{"compound": "CdCs₂Ge₃Se₈", "space_group": "P2₁2₁2₁, #19", "expt.": "band gap 2.49 eV (orthorhombic)", "method": "r2SCANh", "computed direct band gap [eV]": 2.59}
{"compound": "Tl6SeI4", "space_group": "P4/mnc", "expt.": "band gap 1.86 eV", "method": "MS2", "computed direct band gap [eV]": 1.55}
{"compound": "mixed-valence perovskite AuCsI₃", "system": "based on the r²SCAN-rVV10 crystal structure", "expt.": "band gap 1.31 eV", "method": "B3LYP", "computed direct band gap [eV]": 1.13}
{"compound": "cotunnite-type CaH₂", "space_group": "Pnma, #62", "method": "r2SCAN0", "computed direct band gap [eV]": 5.95}
{"compound": "GaSm₄SbS₉", "space_group": "Aea2, #41", "expt.": "optical gap 2.23 eV (orthorhombic)", "method": "r2SCAN+rVV10", "remark": "4f levels left out", "computed direct band gap [eV]": 2.57}
{"compound": "antifluorite Mg₂Si", "system": "using the r²SCAN-relaxed structure", "expt.": "smallest direct gap 2.27 eV (antifluorite, E0 transition at k = 0, tentative assignment, electroreflectance)", "method": "r2SCAN0", "computed direct band gap [eV]": 3.45}
{"compound": "Ti₂Sm₂O₅S₂", "space_group": "I4/mmm, #139", "expt.": "band gap 2.0 eV (approximate value)", "method": "r2SCANh", "remark": "4f levels left out", "computed direct band gap [eV]": 1.85}
{"compound": "HgTlCl₃", "space_group": "Pnma, #62", "system": "based on the r²SCAN-rVV10 crystal structure", "expt.": "band gap 2.74 eV (single crystal, 292 K, optical absorption edge)", "method": "G0W0 from HSE06", "computed direct band gap [eV]": 4.62}
{"compound": "cubic elpasolite MnKCs₂F₆", "method": "rVV10", "computed direct band gap [eV]": 0.48}
{"compound": "EuLiPSe₄", "space_group": "Ama2, #40", "expt.": "band gap 2.0 eV", "method": "optB86b-vdW", "computed direct band gap [eV]": 0.08}
{"compound": "antifluorite Li₂Te", "space_group": "Fm3̄m, #225", "method": "optB88-vdW", "computed direct band gap [eV]": 3.23}
{"compound": "EuCdGeSe4", "space_group": "Ama2", "expt.": "band gap 2.25 eV", "method": "B3LYP", "computed direct band gap [eV]": 2.17}